Q: What does PW91 give for CuZr2 (C2/m)?
A: The near-Fermi-level density of states (DOS, window half-width ≈ 0.4 eV) is 1.008 states/eV per atom.

Q: What does r²SCAN give for Nb on the Ta site in HfTaSi (Fmmm) (25% Nb substitution)?
A: The near-Fermi-level density of states (DOS, window half-width ≈ 0.4 eV) is 0.500 states/eV per atom.

Task: estimate the GGA-PBE result for YTaMo2W2 (Imm2).
Answer: near-Fermi-level density of states (DOS, window half-width ≈ 0.4 eV) 0.552 states/eV per atom and enthalpy of mixing ΔH_mix from the F-43m end members YTaW4 and YTaMo4 3.717 meV per atom

Task: estimate the LDA result for a neutral Li interstitial in Hf2S2SeTe (P3m1) (24-atom cell).
Answer: near-Fermi-level density of states (DOS, window half-width ≈ 0.4 eV) 0.299 states/eV per atom

Task: estimate the WC result for Cu substituting for Ni (next to 4 Fe, 4 Ni and 4 Pt) in Fe2Pt3Ni3 (P4mm) (16.7% Cu).
Answer: near-Fermi-level density of states (DOS, window half-width ≈ 0.4 eV) 0.919 states/eV per atom, spin polarization near the Fermi level -49.96 %, total spin moment ms of the cell 18.2 μB and largest atomic spin magnetic moment 3.213 μB

Task: estimate the rev-vdW-DF2 result for a neutral Th vacancy in ThGeSe (I4/mmm) (30 atoms per supercell) (remark: doubtful).
Answer: near-Fermi-level density of states (DOS, window half-width ≈ 0.4 eV) 0.369 states/eV per atom

Task: estimate the r²SCAN result for Zr2Sc4VTe2 (Amm2).
Answer: near-Fermi-level density of states (DOS, window half-width ≈ 0.4 eV) 0.745 states/eV per atom and enthalpy of mixing ΔH_mix from the P-62m end members Zr6VTe2 and Sc6VTe2 -31.18 meV per atom

Task: estimate the GGA-PBE result for Bi on the Re site in a sheet of MoReS4 (+1.6% in-plane biaxial strain, 16.7% Bi doping).
Answer: near-Fermi-level density of states (DOS, window half-width ≈ 0.4 eV) 0.272 states/eV per atom

Q: What does revPBE give for N on the O site (next to 3 Ir) in WIr3O8 (R-3) (12.5% N substitution)?
A: The near-Fermi-level density of states (DOS, window half-width ≈ 0.4 eV) is 0.250 states/eV per atom.

Q: What does GGA-PBEsol give for a neutral N vacancy in ordered Zr0.5Ti0.5N (R-3m) (28 atoms per supercell)?
A: The near-Fermi-level density of states (DOS, window half-width ≈ 0.4 eV) is 0.396 states/eV per atom.

Task: estimate the r²SCAN result for Sc on the Zr site (site 6 of 6) in Zr6Co4GeSi5 (Cm) (8.33% Sc substitution).
Answer: near-Fermi-level density of states (DOS, window half-width ≈ 0.4 eV) 0.659 states/eV per atom

Q: What does r²SCAN give for a neutral Ti vacancy in TiTaC2 (R-3m) (32 atoms per supercell)?
A: The near-Fermi-level density of states (DOS, window half-width ≈ 0.4 eV) is 0.234 states/eV per atom.

Q: What does r²SCAN give for the neutral H interstitial in O'3-sodium nickelate (36 atoms per supercell)?
A: The near-Fermi-level density of states (DOS, window half-width ≈ 0.4 eV) is 0.173 states/eV per atom, the spin polarization near the Fermi level is 57.50 %, the total spin moment ms of the cell is 9.049 μB and the largest atomic spin magnetic moment is 1.036 μB.

Task: estimate the GGA-PBE result for Ga4AlAs2Sb3 (R3m) (remark: doubtful).
Answer: near-Fermi-level density of states (DOS, window half-width ≈ 0.4 eV) 0.046 states/eV per atom

Q: What does LDA give for a neutral Ga vacancy (next to 3 N) in Ga3AlN3As (P3m1) (32-atom cell)?
A: The near-Fermi-level density of states (DOS, window half-width ≈ 0.4 eV) is 0.146 states/eV per atom.

Task: estimate the GGA-PBE result for HfIr3Co2RhAs4 (Amm2).
Answer: near-Fermi-level density of states (DOS, window half-width ≈ 0.4 eV) 0.613 states/eV per atom and enthalpy of mixing ΔH_mix from the Amm2 end members HfIr3Rh3As4 and HfIr3Co3As4 13.21 meV per atom

Q: What does r²SCAN give for V4GaS8 (F-43m)?
A: The near-Fermi-level density of states (DOS, window half-width ≈ 0.4 eV) is 0.275 states/eV per atom, the spin polarization near the Fermi level is -31.01 % and the largest atomic spin magnetic moment is 1.313 μB.
In experiments on V4GaS8 (rhombohedral lacunar spinel, R3m), the ordered moment is 0.22 μB (for V, 1.5 K, powder neutron diffraction).

Q: What does GGA-PBEsol give for a neutral In vacancy in Pd5InAs (P4/mmm) (28-atom cell)?
A: The near-Fermi-level density of states (DOS, window half-width ≈ 0.4 eV) is 0.323 states/eV per atom.

Task: estimate the PBE+D3(BJ) result for neutral antisite Se on the S sublattice in TiSSe (P-3m1) (24 atoms per supercell).
Answer: near-Fermi-level density of states (DOS, window half-width ≈ 0.4 eV) 0.294 states/eV per atom

Q: What does PW91 give for a neutral O vacancy (next to 1 V) in VNbMo2O10 (P4mm) (28-atom cell) (remark: doubtful)?
A: The near-Fermi-level density of states (DOS, window half-width ≈ 0.4 eV) is 0.294 states/eV per atom and the spin polarization near the Fermi level is 5.96 %.

Task: estimate the GGA-PBEsol result for HfTiN (Cmmm).
Answer: near-Fermi-level density of states (DOS, window half-width ≈ 0.4 eV) 0.476 states/eV per atom

Q: What does GGA-PBEsol give for neutral antisite Co on the Fe sublattice in B2 CoFe (Pm-3m) (32 atoms per supercell)?
A: The near-Fermi-level density of states (DOS, window half-width ≈ 0.4 eV) is 0.769 states/eV per atom, the spin polarization near the Fermi level is -57.57 %, the total spin moment ms of the cell is 70.46 μB and the largest atomic spin magnetic moment is 2.745 μB.

Task: estimate the GGA-PBE result for the neutral B interstitial in Ta4Co2N (Fd-3m) (28 atoms per supercell).
Answer: near-Fermi-level density of states (DOS, window half-width ≈ 0.4 eV) 0.894 states/eV per atom, spin polarization near the Fermi level -8.80 %, total spin moment ms of the cell 4.686 μB and largest atomic spin magnetic moment 0.722 μB

Task: estimate the GGA-PBEsol result for Mn3Fe3Co2 (P-4m2) (remark: doubtful).
Answer: near-Fermi-level density of states (DOS, window half-width ≈ 0.4 eV) 1.093 states/eV per atom, spin polarization near the Fermi level 25.79 % and largest atomic spin magnetic moment 2.500 μB